DFT results

- monoclinic AlGa₅P₆ (No. 6), (001) in-plane biaxial strain of -3%: HSE06@PBE computed E_gap 1.86 eV
- monoclinic sodium chromium oxide (No. 12), ε_biax = +3% in the (001) plane, all other strains zero: PBE+U computed E_gap 2.98 eV
- B3 aluminum monophosphide: HSE06 computed E_gap 2.29 eV; vs measured: band gap 2.45 eV (zincblende, 298 K, indirect)
- hexagonal MoWS₂Te₂ (No. 187): optB88-vdW computed E_gap 0.00 eV
- 2H-CuGaO2 (P63/mmc), +2% biaxial strain in the (0001) plane: HSE06+D3(BJ)-ATM computed E_gap 2.03 eV; vs measured: unstrained CuGaO2 (Pna21): band gap 1.47 eV (powder, diffuse reflectance absorption edge)
- SnSi3Ge4 (P-43m): GW (G0W0@PBE) computed E_gap 0.66 eV
- orthorhombic Fe₃Ir (No. 65), pressurized to 4 GPa: r²SCAN computed E_gap 0.00 eV
- β-trisilicon tetranitride: HSEsol computed E_gap 5.61 eV; vs measured: Si3N4 (amorphous): band gap 5.0 eV (stoichiometric)